DFT results

According to PBEsol, rhombohedral FeRuBi2O6 (R3) (ε_biax = +2% in the (0001) plane, all other strains zero) has a spin polarisation near the Fermi level of 22.25 %, a largest atomic spin magnetic moment of 3.640 μB, an elastic strain energy of 10.96 meV/atom and an average in-plane stress (tensile positive) of 7.276 GPa.
At the r2SCAN level, orthorhombic InScYN3 (Imm2) shows an electron band mass of 0.42 m0.
According to rev-vdW-DF2, CuFeSeTe (Pmm2) (+1.6% biaxial strain in the (001) plane) has an electronic DOS in a window of about ±0.4 eV centered on the Fermi energy of 0.407 states/eV per atom, a largest atomic spin magnetic moment of 2.878 μB, an elastic strain energy of 2.070 meV/atom and an average in-plane stress (tensile positive) of 1.075 GPa.
At the r2SCAN level, hexagonal BiCd3NAs2 (P-6m2) shows a mean atomic volume of 26.5 Å3/atom.
According to MACE-MPA-0 (machine-learned potential), tetragonal MnNb2B2 (P4/mbm) has an E_form of -0.67 eV per atom.
According to PBE+D3(BJ), trigonal ordered In0.75Ga0.25Se0.75S0.25 (P3m1) (-1.5% (0001) biaxial strain) has an electron band mass of 0.11 m0.
According to PBE, monoclinic Bi2PtIn2 (C2/c) (+2.4% (001) biaxial strain) has a lattice parameter a of 12.35 Å, a lattice parameter b of 6.723 Å, a unit-cell parameter c of 6.490 Å, a calculated density of 10.39 g cm⁻³, a mean distance to the closest neighbouring atom of 2.877 Å and a d_min(Bi–first shell) of 2.950 Å.
At the LDA level, A15 V3Si (Pm-3n) (remark: doubtful: it includes the strain energy of another functional's geometry) shows an E_form of -0.51 eV per atom. Measurements on it find a formation enthalpy of -150.62 kJ/mol (298 K).
At the HSE06 level, rhombohedral SnMgSSe (R3m) shows a theoretical bandgap of 0.88 eV.
According to LDA, tetragonal YB5C (P4mm) has a theoretical bandgap of 0.00 eV.
According to PBEsol, orthorhombic VTiSi4 (Amm2) has an electronic DOS in a window of about ±0.2 eV centered on the Fermi energy of 0.505 states/eV per atom.
According to optB88-vdW, tetragonal Pd2LaGe2 (I4/mmm) (ε = -4.5% along [001], all other strain components zero) has a theoretical bandgap of 0.00 eV. Measurements on unstrained Pd2LaGe2 (I4/mmm) find a band gap of 0 eV (a metal, no gap).
According to SevenNet-l3i5 (machine-learned potential), cubic LaAlO3 (Pm-3m) (-4.5% uniaxial strain along [111]) (remark: without LO-TO splitting) has an ω_max(Γ) of 673 cm⁻¹.
According to LDA, CuAl2 (I4/mmm) has an electronic DOS in a window of about ±0.2 eV centered on the Fermi energy of 0.361 states/eV per atom and an average electron speed at the Fermi level of 11.56 10⁵ m/s.
At the PBEsol level, an isolated sheet of InOCl (indium oxychloride) shows a mean distance to the closest neighbouring atom of 2.273 Å, a thickness d from the bottommost to the topmost atom of 5.608 Å, a lattice parameter a of 3.521 Å, a lattice parameter b of 4.111 Å and a ⟨d⟩ from the In site to its 4 NNs of 2.190 Å.
At the GFN1-xTB (tight binding) level, monoclinic GaB5N5P (Cm) (remark: without LO-TO splitting) shows an ω_max(Γ) of 1327 cm⁻¹.